Relaxed structures from a DFT study of Pb on C's site in SiC (F-43m)

They can include metastable forms, forms that only their symmetry keeps from distorting, and reference structures, such as a clean host or a free molecule. Many lattices were held, and may come from another functional.

A supercell with the defect (31 C, 1 Pb and 32 Si atoms, charge +3, net moment 3 μB), relaxed in r2SCAN:
64
Lattice="0 8.7081 0 -8.7081 0 0 0 0 8.7081" pbc="T T T"
Pb -7.619 1.089 1.089
C -3.265 1.09 1.089
C -5.392 3.317 1.099
C -1.139 3.317 1.078
C -7.619 5.444 1.089
C -3.265 5.444 1.089
C -5.392 7.57 1.078
C -1.139 7.57 1.099
Si -2.202 0 2.179
Si -4.328 2.179 2.178
Si -6.529 4.381 2.179
Si -2.217 4.395 2.192
Si -4.314 6.492 2.192
Si -0.001 6.507 2.178
Si -0.294 2.472 2.471
Si -6.236 8.415 2.472
C -5.392 1.1 3.316
C -1.139 1.079 3.316
C -7.609 3.317 3.316
C -3.267 3.272 3.271
C -5.437 5.442 3.271
C -1.093 5.446 3.271
C -7.63 7.57 3.316
C -3.263 7.615 3.271
Si -0.001 0 4.38
Si -6.53 2.179 4.38
Si -2.217 2.193 4.394
Si -4.349 4.36 4.359
Si -0.014 4.395 4.394
Si -6.516 6.492 4.394
Si -2.181 6.527 4.359
Si -4.314 8.695 4.394
C -7.619 1.09 5.443
C -3.265 1.09 5.443
C -5.437 3.272 5.441
C -1.093 3.272 5.445
C -7.619 5.444 5.443
C -3.265 5.444 5.443
C -5.437 7.615 5.445
C -1.093 7.615 5.441
Si -6.53 0 6.506
Si -4.314 2.193 6.491
Si -0.001 2.179 6.506
Si -6.516 4.395 6.491
Si -2.181 4.36 6.527
Si -4.349 6.527 6.527
Si -0.014 6.492 6.491
Si -2.217 8.695 6.491
C -5.392 1.079 7.569
C -1.139 1.1 7.569
C -7.63 3.317 7.569
C -3.263 3.272 7.615
C -5.437 5.446 7.615
C -1.093 5.442 7.615
C -7.609 7.57 7.569
C -3.267 7.615 7.615
Si -6.237 2.472 8.414
Si -0.294 8.415 8.414
Si -4.328 0 8.707
Si -2.202 2.179 8.707
Si -4.314 4.395 8.694
Si -0.001 4.38 8.707
Si -6.53 6.507 8.707
Si -2.217 6.492 8.694

A supercell with the defect (107 C, 1 Pb and 108 Si atoms, charge +3, net moment 3 μB), relaxed in r2SCAN:
216
Lattice="0 13.0622 0 -13.0622 0 0 0 0 13.0622" pbc="T T T"
Pb -11.974 1.088 1.089
C -7.611 1.089 1.089
C -3.275 1.089 1.089
C -9.739 3.323 1.097
C -5.443 3.27 1.089
C -1.149 3.326 1.081
C -11.974 5.451 1.089
C -7.595 5.468 1.096
C -3.292 5.468 1.081
C -9.793 7.62 1.089
C -5.443 7.62 1.088
C -1.093 7.62 1.089
C -11.974 9.788 1.089
C -7.595 9.771 1.081
C -3.291 9.771 1.096
C -9.737 11.914 1.081
C -1.148 11.915 1.096
C -5.443 11.97 1.089
Si -8.667 2.181 2.181
Si -4.366 2.182 2.182
Si -10.882 4.395 2.181
Si -6.522 4.363 2.182
Si -2.242 4.418 2.193
Si -8.7 6.541 2.182
Si -4.368 6.545 2.184
Si -0.005 6.543 2.182
Si -10.881 8.697 2.182
Si -6.518 8.695 2.184
Si -2.186 8.699 2.182
Si -8.644 10.821 2.193
Si -0.004 10.845 2.181
Si -4.364 10.877 2.182
Si -6.52 13.058 2.182
Si -2.218 13.059 2.181
Si -0.3 2.478 2.477
Si -10.584 12.763 2.477
C -9.737 1.097 3.326
C -5.443 1.089 3.27
C -1.148 1.081 3.325
C -11.966 3.326 3.326
C -7.613 3.271 3.271
C -3.278 3.273 3.274
C -9.792 5.45 3.271
C -5.444 5.448 3.271
C -1.097 5.455 3.274
C -11.974 7.62 3.27
C -7.615 7.619 3.271
C -3.271 7.62 3.271
C -9.789 9.785 3.274
C -5.443 9.791 3.271
C -1.094 9.79 3.271
C -11.981 11.915 3.325
C -7.608 11.966 3.274
C -3.273 11.969 3.271
Si -10.882 2.181 4.396
Si -6.521 2.183 4.363
Si -2.241 2.191 4.418
Si -8.703 4.36 4.36
Si -4.366 4.367 4.368
Si -0.016 4.418 4.419
Si -10.88 6.541 4.363
Si -6.53 6.533 4.362
Si -2.191 6.543 4.368
Si -8.695 8.696 4.368
Si -4.356 8.707 4.362
Si -0.005 8.699 4.363
Si -10.872 10.822 4.418
Si -6.519 10.872 4.368
Si -2.183 10.88 4.36
Si -8.644 13.047 4.419
Si -4.364 13.057 4.363
Si -0.004 13.059 4.395
C -5.444 3.27 5.448
C -7.619 5.444 5.445
C -3.27 5.447 5.447
C -9.793 7.619 5.448
C -5.443 7.62 5.446
C -1.094 7.62 5.448
C -7.616 9.792 5.447
C -3.267 9.795 5.444
C -5.443 11.969 5.448
C -1.094 11.969 5.45
C -11.974 1.089 5.452
C -7.594 1.096 5.469
C -3.291 1.082 5.468
C -9.792 3.271 5.45
C -1.097 3.273 5.455
C -11.966 5.468 5.469
C -11.981 9.771 5.468
C -9.789 11.965 5.455
Si -8.7 2.183 6.541
Si -4.367 2.183 6.544
Si -0.005 2.182 6.543
Si -10.88 4.363 6.541
Si -6.53 4.361 6.533
Si -2.191 4.367 6.543
Si -8.702 6.533 6.533
Si -4.359 6.535 6.536
Si -0.007 6.545 6.545
Si -10.88 8.695 6.544
Si -6.528 8.704 6.536
Si -2.185 8.707 6.533
Si -8.695 10.872 6.543
Si -4.356 10.878 6.533
Si -0.005 10.877 6.541
Si -10.881 13.058 6.543
Si -6.518 13.055 6.545
Si -2.186 13.057 6.541
C -9.793 1.089 7.62
C -5.443 1.09 7.62
C -1.093 1.089 7.62
C -11.974 3.27 7.62
C -7.615 3.27 7.62
C -3.271 3.27 7.621
C -9.792 5.448 7.62
C -5.443 5.445 7.62
C -1.094 5.448 7.621
C -11.973 7.62 7.62
C -7.618 7.62 7.62
C -3.269 7.62 7.62
C -9.793 9.791 7.621
C -5.443 9.794 7.62
C -1.094 9.791 7.62
C -11.974 11.97 7.62
C -7.615 11.969 7.621
C -3.271 11.969 7.62
Si -10.881 2.182 8.697
Si -6.519 2.183 8.696
Si -2.186 2.183 8.698
Si -8.695 4.368 8.697
Si -4.356 4.361 8.707
Si -0.005 4.363 8.699
Si -10.88 6.544 8.696
Si -6.528 6.535 8.705
Si -2.185 6.533 8.707
Si -8.702 8.707 8.707
Si -4.359 8.704 8.705
Si -0.007 8.695 8.695
Si -10.88 10.877 8.698
Si -6.53 10.878 8.707
Si -2.191 10.872 8.696
Si -8.7 13.057 8.699
Si -4.368 13.055 8.695
Si -0.005 13.058 8.697
C -11.974 1.089 9.788
C -7.595 1.082 9.772
C -3.292 1.096 9.772
C -9.789 3.273 9.786
C -5.443 3.27 9.792
C -1.094 3.271 9.79
C -7.616 5.447 9.793
C -3.268 5.444 9.796
C -11.981 5.468 9.772
C -9.792 7.62 9.792
C -5.443 7.62 9.795
C -1.094 7.619 9.792
C -11.966 9.771 9.772
C -7.619 9.795 9.796
C -3.27 9.792 9.793
C -9.792 11.969 9.79
C -5.444 11.969 9.792
C -1.097 11.966 9.785
Si -8.645 2.192 10.822
Si -0.004 2.181 10.844
Si -10.871 4.418 10.822
Si -0.016 10.821 10.821
Si -2.242 13.047 10.821
Si -10.882 13.059 10.844
Si -4.364 2.183 10.877
Si -6.52 4.368 10.872
Si -2.183 4.36 10.88
Si -8.695 6.543 10.872
Si -4.356 6.533 10.879
Si -0.005 6.541 10.877
Si -10.88 8.698 10.877
Si -6.53 8.707 10.879
Si -2.191 8.696 10.872
Si -8.703 10.88 10.88
Si -4.366 10.872 10.872
Si -6.522 13.057 10.877
C -9.739 1.081 11.916
C -1.149 1.097 11.914
C -11.982 3.323 11.916
C -11.966 11.914 11.914
C -5.443 1.089 11.97
C -7.609 3.273 11.966
C -3.273 3.271 11.969
C -5.443 5.448 11.969
C -1.094 5.45 11.969
C -9.789 5.454 11.966
C -11.974 7.62 11.97
C -7.615 7.62 11.969
C -3.271 7.619 11.97
C -9.792 9.79 11.969
C -5.444 9.791 11.97
C -1.097 9.785 11.966
C -7.613 11.969 11.969
C -3.278 11.965 11.966
Si -10.582 2.48 12.759
Si -0.3 12.763 12.761
Si -8.645 4.418 13.048
Si -2.241 10.822 13.049
Si -6.52 2.182 13.058
Si -2.219 2.181 13.059
Si -4.364 4.363 13.057
Si -0.004 4.395 13.059
Si -10.881 6.543 13.058
Si -6.519 6.544 13.057
Si -2.186 6.541 13.057
Si -8.7 8.698 13.057
Si -4.367 8.695 13.057
Si -0.005 8.697 13.058
Si -10.882 10.844 13.059
Si -6.521 10.877 13.057
Si -8.667 13.059 13.059
Si -4.366 13.058 13.058

A supercell with the defect (31 C, 1 Pb and 32 Si atoms, charge +3, net moment 3 μB), relaxed in HSE06 with r2SCAN's correction to the forces for the k-mesh:
64
Lattice="0 8.6873 0 -8.6873 0 0 0 0 8.6873" pbc="T T T"
Si -4.319 0 -0.001
Si -2.197 2.174 -0.001
Si -0.001 4.37 -0.001
Si -6.515 6.492 -0.001
Pb -7.602 1.086 1.088
C -3.26 1.086 1.088
C -5.382 3.308 1.099
C -1.138 3.307 1.077
C -7.604 5.429 1.088
C -3.26 5.429 1.088
C -5.382 7.551 1.077
C -1.139 7.551 1.099
Si -2.197 0 2.173
Si -4.319 2.174 2.173
Si -6.515 4.37 2.173
Si -2.212 4.385 2.186
Si -4.304 6.477 2.186
Si -0.001 6.492 2.173
Si -0.299 2.472 2.471
Si -6.217 8.39 2.471
C -5.382 1.096 3.31
C -1.139 1.074 3.31
C -7.593 3.307 3.31
C -3.261 3.262 3.265
C -5.427 5.428 3.265
C -1.093 5.43 3.265
C -7.615 7.551 3.31
C -3.259 7.596 3.265
Si -4.339 4.35 4.349
Si -2.177 6.512 4.349
Si -0.001 0 4.369
Si -6.515 2.174 4.369
Si -2.213 2.187 4.385
Si -0.014 4.385 4.384
Si -6.502 6.476 4.385
Si -4.304 8.675 4.384
C -7.604 1.085 5.432
C -3.26 1.085 5.432
C -5.427 3.262 5.43
C -1.093 3.262 5.433
C -7.604 5.429 5.432
C -3.26 5.429 5.432
C -5.427 7.596 5.433
C -1.093 7.596 5.431
Si -6.515 0 6.491
Si -4.303 2.187 6.475
Si -0.001 2.174 6.491
Si -2.177 4.35 6.511
Si -6.502 4.386 6.475
Si -4.339 6.512 6.511
Si -0.014 6.477 6.476
Si -2.212 8.675 6.476
C -5.382 1.074 7.553
C -1.138 1.096 7.554
C -7.615 3.308 7.553
C -3.259 3.262 7.599
C -5.427 5.431 7.599
C -1.093 5.428 7.599
C -7.593 7.551 7.554
C -3.261 7.596 7.599
Si -6.217 2.473 8.388
Si -0.299 8.39 8.389
Si -4.303 4.386 8.674
Si -2.213 6.476 8.674

A supercell with the defect (31 C, 1 Pb and 32 Si atoms, charge +3, net moment 3 μB), relaxed in PBEsol with r2SCAN's correction to the forces for the k-mesh:
64
Lattice="0 8.7165 0 -8.7165 0 0 0 0 8.7165" pbc="T T T"
Si -4.334 0 -0.001
Si -2.204 2.182 -0.001
Si -0.002 4.385 -0.001
Si -6.537 6.514 -0.001
Pb -7.628 1.09 1.091
C -3.271 1.089 1.092
C -5.4 3.319 1.106
C -1.144 3.32 1.077
C -7.629 5.448 1.092
C -3.271 5.447 1.091
C -5.398 7.574 1.077
C -1.143 7.576 1.107
Si -2.204 0 2.181
Si -4.334 2.181 2.181
Si -6.537 4.385 2.181
Si -2.219 4.4 2.194
Si -4.318 6.499 2.194
Si -0.002 6.514 2.181
Si -0.301 2.481 2.48
Si -6.237 8.417 2.48
C -5.398 1.104 3.323
C -1.143 1.074 3.322
C -7.615 3.321 3.323
C -3.272 3.273 3.275
C -5.445 5.446 3.275
C -1.097 5.449 3.276
C -7.644 7.575 3.322
C -3.27 7.622 3.276
Si -0.002 0 4.383
Si -6.537 2.182 4.383
Si -2.219 2.195 4.398
Si -4.354 4.364 4.363
Si -0.015 4.4 4.398
Si -6.523 6.499 4.398
Si -2.184 6.534 4.363
Si -4.318 8.703 4.399
C -7.629 1.089 5.45
C -5.446 3.273 5.449
C -3.271 5.447 5.45
C -1.097 7.622 5.449
C -3.271 1.09 5.45
C -1.096 3.273 5.451
C -7.629 5.447 5.45
C -5.445 7.622 5.451
Si -6.537 0 6.513
Si -4.319 2.196 6.498
Si -0.002 2.181 6.513
Si -6.523 4.399 6.498
Si -2.184 4.364 6.533
Si -4.354 6.534 6.533
Si -0.015 6.499 6.498
Si -2.219 8.703 6.498
C -5.4 1.074 7.579
C -1.144 1.104 7.577
C -7.644 3.319 7.579
C -3.27 3.273 7.625
C -5.446 5.448 7.625
C -1.096 5.446 7.624
C -7.615 7.575 7.577
C -3.272 7.622 7.624
Si -6.236 2.483 8.415
Si -0.301 8.418 8.416
Si -4.319 4.399 8.702
Si -2.219 6.5 8.702
